First-principles data

Ti6HfTa2In3 [Cmmm] by PBEsol => bulk modulus K 119 GPa
Ag2SbS3 [Imm2, #44] by r2SCAN => bulk modulus K 35 GPa
ZrTiPdIn [P4mm, #99] by PBEsol => bulk modulus K 123 GPa
RuB [P-6m2] by PBEsol => bulk modulus K 334 GPa [experiment: bulk modulus = 261 GPa (powder)]
OsRuSe4 [P2_1/c, #14] by PBEsol => bulk modulus K 171 GPa
MgPb4Te2S2Se [C2/m] by PET-OMAD-S (machine-learned potential) => bulk modulus K 48 GPa
Ba2AsI [R-3m, #166] by PBEsol => bulk modulus K 27 GPa
Ba2TaNbO7 [Cm, #8] by MACE-MPA-0+D3(BJ) (machine-learned potential) => bulk modulus K 51 GPa